compound  symmetry  case  expt.  method  remark  result
BiSbSTe2  -  2D slab, double layer, interlayer rotation 180°, Te at the Sb top site  -  MACE-MPA-0+D3(BJ) (machine-learned potential)  -  bilayer binding energy 0.392 J m⁻²
TiVGe2 (titanium vanadium germanide)  Immm  -  -  PET-OMat-S (machine-learned potential)  -  formation energy -0.29 eV atom⁻¹
CaMg2Bi2  P-3m1  -  volume 29.76 Å³/atom (diffraction)  PET-OMat-S (machine-learned potential)  -  V/N 30.9 Å³ per atom
Bi2SeTe2  -  sheet  -  DFT-LDA  -  valence band maximum below the vacuum level 5.54 eV
Pb2Sn2Se2TeS  P4/mmm  1 + 1 superlattice  -  DFT-LDA  -  calculated VBM–CBM gap 0.00 eV
ZnO (zinc oxide)  -  -  volume 11.90 Å³/atom (298 K, diffraction)  CHGNet 0.3.0 (machine-learned potential)  -  V/N 12.4 Å³ per atom
CuAu-ordered Ga2SbAs  P-4m2  1 + 1 superlattice  -  revPBE  -  incompressibility 49 GPa
VS2 (vanadium sulfide)  -  2D slab, parallel bilayer, S-on-V stacking  -  DFT-LDA  -  D(E) averaged from about 0.2 eV below to about 0.2 eV above EF 0.723 states/eV per atom
cubic Laves phase YIr2  -  -  volume 17.75 Å³/atom (diffraction)  GGA-PBEsol  -  V/N 17.5 Å³ per atom
SnPbSi4Ge6  Pmm2  1 + 1 superlattice  -  PET-MAD-S 1.6 (machine-learned potential)  -  incompressibility 66 GPa
GeSb2Te4  -  2D slab, double layer, interlayer rotation 180°, Te at the Sb top site  -  GGA-PBE  doubtful: the gap is so narrow that the bands may be crossed or inverted  calculated minimum direct energy gap 0.062 eV
Bi2SSe2  -  2D slab, parallel bilayer, Se-on-Bi stacking  -  PBE+D3(BJ)  -  a 4.074 Å; mean nearest-neighbour distance 2.873 Å; thickness between the outermost atoms 16.54 Å; distance between the centres of the two layers 9.695 Å
LaYBr3Cl3  P3  2:2 superlattice  -  MACE-MPA-0 (machine-learned potential)  -  V/N 29.1 Å³ per atom
Nb2CO  R-3m  -  -  GGA-PBEsol  -  formation energy -1.28 eV atom⁻¹
LaCeCl6 (lanthanum cerium chloride)  P-6  -  -  GGA-PBEsol  -  total magnetic moment per atom 0.12 μB/atom
Pd2GeSi  Pmc21  -  -  GGA-PBE  -  formation energy -0.48 eV atom⁻¹